First-principles data

| compound | symmetry | case | theory | result | lab value |
|---|---|---|---|---|---|
| C27H20OSe2 | P-1 | - | vdW-DF3-opt1 | theoretical smallest valence-to-conduction band gap at the same k-point 1.748 eV | - |
| monoclinic C14H10Br2 | P21/c, monoclinic | at 1 GPa | DD-RSH-CAM | theoretical smallest valence-to-conduction band gap at the same k-point 6.003 eV | - |
| MgCdAgInS4 | Cm | +1.8% shear strain between [001] and [010] | HSE06 | theoretical smallest valence-to-conduction band gap at the same k-point 1.557 eV; median optical transition energy 7.014 eV | - |
| Ge2Bi2S5 | Cm | - | PBEsol | theoretical smallest valence-to-conduction band gap at the same k-point 0.498 eV | - |
| monoclinic Ga4Al2AsSb5 | C2, monoclinic | - | HSE06 | theoretical smallest valence-to-conduction band gap at the same k-point 1.138 eV; hole eff. mass (directional harmonic avg.) 0.133 m_e | - |
| orthorhombic CaZrO3 | Pnma, orthorhombic | - | r²SCAN | theoretical smallest valence-to-conduction band gap at the same k-point 4.558 eV | - |
| trigonal Al2B6N5P3 | P3m1, trigonal | - | r2SCAN0 | theoretical smallest valence-to-conduction band gap at the same k-point 2.711 eV; median optical transition energy 9.377 eV | - |
| tetragonal Hf4Pd4TlInSb2 | I-4, tetragonal | - | r2SCAN+rVV10 | theoretical smallest valence-to-conduction band gap at the same k-point 0.429 eV | - |
| triclinic ordered Cd0.2Mg0.2Zn0.6O | P1, triclinic | uniaxial strain ∥ [010]: +2.4% | PBEsol | theoretical smallest valence-to-conduction band gap at the same k-point 0.736 eV | - |
| orthorhombic tridymite (SiO2) | C2221 | +1.6% biaxial strain in the (010) plane | HSE06 | theoretical smallest valence-to-conduction band gap at the same k-point 7.351 eV; E_strain 0.571 meV atom⁻¹; average in-plane stress (σxx + σyy)/2 (tensile > 0) 0.804 GPa | unstrained SiO2 (P42/mnm): optical gap = 8.75 eV (single crystal, 290 K, optical absorption threshold) |
| cubic Xe | Im-3m, cubic | - | LDA | theoretical smallest valence-to-conduction band gap at the same k-point 5.826 eV | Xe (Fm-3m): band gap = 9.28 eV (experimental value quoted from Haensel et al.) |
| monoclinic C18H8N4O2 | P21/c, monoclinic | at 4 GPa | DSH | theoretical smallest valence-to-conduction band gap at the same k-point 2.285 eV | - |
| orthorhombic Zn3SeTe2 | C222, orthorhombic | biaxially strained by +1.5% in the (001) plane, cell otherwise fixed | GLLB-SC | theoretical smallest valence-to-conduction band gap at the same k-point 0.488 eV | - |
| rhombohedral La2CdPtO6 | R-3, rhombohedral | uniaxial strain ∥ [1-100]: +2.4% | B3LYP | theoretical smallest valence-to-conduction band gap at the same k-point 3.740 eV | - |
| tetragonal CS2 | P42/mnm, tetragonal | at 0.5 GPa | HSE06 | theoretical smallest valence-to-conduction band gap at the same k-point 3.623 eV | - |
| orthorhombic Na2CdGeS4 | Pmn21, orthorhombic | - | HSE06 | theoretical smallest valence-to-conduction band gap at the same k-point 2.966 eV; median optical transition energy 7.559 eV | - |
| rhombohedral LiNCO | R3m, rhombohedral | - | r²SCAN | theoretical smallest valence-to-conduction band gap at the same k-point 5.511 eV | - |
| orthorhombic HfSnO4 | Cmmm, orthorhombic | - | DD-PBE0 | theoretical smallest valence-to-conduction band gap at the same k-point 4.624 eV | - |
| Mg2Zn2Se3Te | P3m1 | on the lattice of Cd2Zn2Se3Te | HSE06 | theoretical smallest valence-to-conduction band gap at the same k-point 1.609 eV | - |
| orthorhombic PbZrO3 | Pbam, orthorhombic | - | evGW0@r2SCAN | theoretical smallest valence-to-conduction band gap at the same k-point 3.806 eV | - |
| Kr | Fm-3m | at 8 GPa | M08-SO | theoretical smallest valence-to-conduction band gap at the same k-point 10.76 eV | Kr (solid, Fm-3m) at ambient pressure: band gap = 11.6 eV (single crystal) |
| triclinic C12H12N2Te2 | P-1, triclinic | at 6 GPa | HSE06+D3 | theoretical smallest valence-to-conduction band gap at the same k-point 1.865 eV; hole eff. mass (directional harmonic avg.) 0.800 m_e | - |
| C4H21NO6 | P21/m | at 1 GPa | HSE06+D3(BJ) | theoretical smallest valence-to-conduction band gap at the same k-point 6.431 eV | - |
| C14H12N2O4 | P-1 | +0.8% biaxial strain in the (001) plane | HSE06+D3 | theoretical smallest valence-to-conduction band gap at the same k-point 4.198 eV; E_strain -0.041 meV atom⁻¹; average in-plane stress (σxx + σyy)/2 (tensile > 0) 0.089 GPa | - |